compound	space group	system	functional	remark	result	observed
Bi$_{2}$CoNiO$_{6}$	P4mm	[001] axis strained by +2%, remaining dimensions unchanged	rev-vdW-DF2	-	density of states within about 0.2 eV of the Fermi level 0.471 states/eV per atom; spin polarisation near the Fermi level -41.85 %; largest spin moment on one atom 0.760 μB; energy relative to the unstrained cell 1.350 meV/atom; uniaxial stress, positive in tension 2.182 GPa	-
CuFe$_{7}$C$_{2}$	P4/mmm	-0.5% biaxial strain parallel to (001)	DFT (PBE)	doubtful: it includes the strain energy of another functional's geometry	energy relative to the unstrained cell 10.64 meV/atom	-
WV$_{3}$SeTe$_{7}$	Pm	+0.5% biaxial strain parallel to (001)	r²SCAN+rVV10	-	longest distance from Te to its first shell of neighbours 2.837 Å; strain normal to the (001) plane -0.315 %	-
LuGaO3	P63/mmc	+0.75% shear strain between [0001] and [11-20]	DFT (PBE)	-	hole mass (harmonic mean over directions) 1.179 m_e; energy relative to the unstrained cell 0.228 meV/atom; shear stress 0.776 GPa	-
FeTi$_{2}$S$_{4}$	C2/m	+1% biaxial strain parallel to (001)	DFT (PBEsol)	-	theoretical band gap 0.0 eV	-
BiSbTe$_{3}$	R3m	-0.75% biaxial strain parallel to (0001)	CHGNet 0.3.0+D3(BJ) (machine-learned potential)	-	lowest optical phonon at the zone centre (negative if imaginary) 21.54 cm⁻¹	-
GeTi$_{2}$O$_{6}$	C222	-	PBE0	-	theoretical smallest direct gap 6.085 eV	-
LaLuTaNbO$_{8}$	P2	-1% biaxial strain parallel to (010)	AM05	-	hole mass (harmonic mean over directions) 1.950 m_e	-
NaGaSe$_{2}$	I$\bar{4}$2d	-	PBEsol+D3	-	electron effective mass 0.20 electron masses	-
LiMg$_{6}$MnO$_{8}$	P4/mmm	-	DFT (PBEsol)	-	volume 9 Å³ per atom	-
In$_{2}$Ga$_{2}$NSb$_{3}$	R3m	-	MACE-MPA-0 (machine-learned potential)	-	shear modulus (Hill average) 18.53 GPa; Young's modulus (Hill average) 49.48 GPa; elastic constant C11 76.01 GPa; elastic constant C12 34.84 GPa; elastic constant C13 33.49 GPa; elastic constant C33 98.28 GPa	-
Cd3S2Se	P31m	-	DFT (LDA)	-	electron effective mass 0.08 electron masses	-
MnFe$_{4}$	I4/mmm	-2% biaxial strain parallel to (001)	SCAN	-	density of states within about 0.2 eV of the Fermi level 1.099 states/eV per atom; spin polarisation near the Fermi level -8.23 %; largest spin moment on one atom 2.571 μB	-
ordered Hf$_{0.5}$Zr$_{0.5}$C	P4/mmm	-	PET-MAD-S 1.6 (machine-learned potential)	-	bulk modulus 208 GPa	-
CsCuO$_{2}$	Cmcm	-0.75% biaxial strain parallel to (001)	PET-MAD-S 1.6 (machine-learned potential)	-	volume 21 Å³ per atom	unstrained CsCuO2 (Cmcm): volume = 21.59 Å³/atom (diffraction)
hexagonal gallium(III) phosphide	-	-	HSE06+D3(BJ)	-	theoretical band gap 2.1 eV	GaP (P63mc): band gap = 2.19 eV (nanostructure, film, 10 K, photoluminescence excitation)
BaAlGeH	P3m1	[0001] axis strained by -2.25%, remaining dimensions unchanged	DFT (PBEsol)	-	mean distance to the nearest neighbour 2.143 Å; shortest distance from Al to its first shell of neighbours 1.739 Å; longest distance from Al to its first shell of neighbours 1.739 Å	-
TaVS5	I4mm	-	DFT (PBE)	-	density of states within about 0.2 eV of the Fermi level 0.574 states/eV per atom	-
ordered In$_{0.5}$Ga$_{0.5}$S	R3m	-	PBE+D3	-	electron effective mass 0.16 electron masses	-
HfSiO$_{4}$ (hafnium orthosilicate)	F$\bar{4}$3m	-	PBEsol+U	-	volume 23 Å³ per atom	HfSiO4 (I41/amd): volume = 10.73 Å³/atom (diffraction)
Sn$_{7}$Si$_{5}$	C2	-	DFT (r2SCAN)	-	theoretical band gap 0.4 eV	-
Ru2Cu3Al3	P-6m2	-	DFT (PBE)	-	density 6.698 g/cm³; mean distance to the nearest neighbour 2.466 Å; lattice constant a 4.188 Å; lattice constant c 7.732 Å; mean distance from the Ru site to its 11 nearest neighbours 2.624 Å	-
spinel Sn3N4	Fd-3m	at 9 GPa	DFT (PBE)	-	theoretical smallest direct gap 0.680 eV	Sn3N4 (Fd-3m) at ambient pressure: band gap = 1.6 eV (powder, soft X-ray absorption and emission spectroscopy)
Sb	P63/mmc	-	SCAN	-	theoretical band gap 0.0 eV	Sb (amorphous): band gap = 0.1 eV
α-Ti	P63/mmc	-	MEAM (force field)	-	volume 18 Å³ per atom	volume = 17.66 Å³/atom (diffraction)
TeO2	P42/mnm	-	r²SCAN+D3(BJ)	-	shear modulus (Hill average) 49.13 GPa; Young's modulus (Hill average) 134.1 GPa; elastic constant C11 185.0 GPa; elastic constant C12 151.8 GPa; elastic constant C13 140.5 GPa; elastic constant C33 274.9 GPa	TeO2 (P41212): Young's modulus = 45 GPa; TeO2 (tetragonal, P41212): shear modulus = 18.99 GPa (298 K, Hill average from single-crystal constants, ultrasonic pulse)
EuGe2-type calcium disilicide	-	-	DFT (PBEsol)	-	lattice constant a 3.870 Å; lattice constant c 4.832 Å; density 2.551 g/cm³; mean distance to the nearest neighbour 2.589 Å; shortest distance from Si to its first shell of neighbours 2.385 Å; longest distance from Si to its first shell of neighbours 2.385 Å	a = 3.85, c = 5.2 Å (diffraction); CaSi2 (C12, R-3m): density = 2.5 g/cm³
FeCoB2	Pmc21	-3.6% biaxial strain in the (001) plane	SCAN	-	theoretical band gap 0.0 eV	-
Zr$_{3}$GeSn$_{2}$	Cm	-	DFT (r2SCAN)	-	density of states within about 0.2 eV of the Fermi level 0.385 states/eV per atom	-
CsAu2Br3	Cmcm	-	PET-OMAD-S (machine-learned potential)	-	volume 32 Å³ per atom	-
Ga3Al3As5P	P3m1	-	DFT (PBE)	-	volume 23 Å³ per atom	-
NaLaTi$_{2}$O$_{6}$ (sodium lanthanum titanate)	I$\bar{4}$2m	under +1.5% shear between [110] and [001]	DFT (LDA)	doubtful: the cells may differ in a second way, such as a distortion that only some of them made, so their differences needn't come from the stated change	theoretical smallest direct gap 2.053 eV	-